Calculated properties

Formula & Space group & System & Theory & Remark & Calculated band gap E$_{g}$ [eV] & experiment \\
\hline
monoclinic TaAl$_{3}$ & C2/m & - & r2SCAN meta-GGA & - & 0.00 & TaAl3 (I4/mmm): band gap 0 eV (metallic, no gap) \\
SrBe3O4 & P-62c & - & G0W0 with spin-orbit coupling & - & 6.78 & - \\
Sr2CdTeO6 & Fm-3m & - & r2SCAN+rVV10 & - & 2.35 & Sr2CdTeO6 (P21/c): band gap 3.8 eV (powder, diffuse reflectance) \\
Ag8Cd3HfGe4Te12Se4 & Cm & - & HSE06 hybrid DFT & - & 0.00 & - \\
orthorhombic Eu$_{3}$Ti$_{2}$O$_{5}$ & Immm & - & r2SCAN meta-GGA & - & 0.00 & - \\
rhombohedral Al$_{6}$Ge$_{5}$ & R$\bar{3}$c & start: r²SCAN & GW (G0W0@r2SCAN) & - & 0.87 & - \\
PbHf24Ge7O64 & P-42m & - & HSE06 hybrid DFT & - & 4.74 & - \\
stannite CZGeS & I-42m & - & DD-r2SCANH with spin-orbit coupling & - & 1.64 & band gap 2.25 eV (stannite, 300 K, direct) \\
orthorhombic V$_{5}$Mn$_{6}$Ga & Immm & spin-unpolarized & r2SCAN meta-GGA & - & 0.00 & - \\
tetragonal CaMnFeGe$_{2}$ & I$\bar{4}$m2 & - & r2SCAN meta-GGA & - & 0.00 & - \\
Sc2GeTe4 & C2/m & - & HSE06 hybrid DFT & - & 0.80 & - \\
monoclinic Dy$_{5}$Si$_{2}$BO$_{13}$ & Pm & - & HSE06 hybrid DFT & 4f levels left out & 6.26 & - \\
hexagonal ZnTe & P6$_{3}$mc & - & HSE06 hybrid DFT & - & 2.26 & ZnTe (P63mc): band gap 2.3 eV (nanostructure, micro-photoluminescence of single nanowires at room temperature) \\
orthorhombic SmBiS$_{3}$ & Pnma & - & DD-RSH-CAM & 4f levels left out & 2.39 & - \\
monoclinic La$_{24}$In$_{7}$O$_{45}$(BO$_{3}$) & Cm & spin-unpolarized & r2SCANh & - & 4.00 & - \\
monoclinic Rb$_{2}$Cu$_{2}$ThSe$_{4}$ & C2/m & - & HSE06 hybrid DFT & - & 1.66 & - \\